Calculated properties

PtW2 (I4/mcm)
functional: EAM (force field)
bulk elastic modulus: 336 GPa

sphalerite zinc selenide, +0.75% uniaxial strain parallel to [110]
functional: LDA+U
low-frequency dielectric constant: 9.5
measured: unstrained ZnSe (F-43m): static permittivity 8.8 (extrapolated to 0 K, capacitance)

MgCu2SiS4 (Pmn21), +1.5% biaxial strain in the (001) plane, other dimensions held
functional: r2SCAN0
calculated smallest direct gap: 3.943 eV
measured: unstrained MgCu2SiS4 (orthorhombic, Pmn21): band gap 3.2 eV

H2NNa (P-421m), -1.5% (001) biaxial strain
functional: rVV10
average volume per atom: 9.6 Å³/atom
measured: unstrained H2NNa (Fddd): volume 11.79 Å³/atom (diffraction)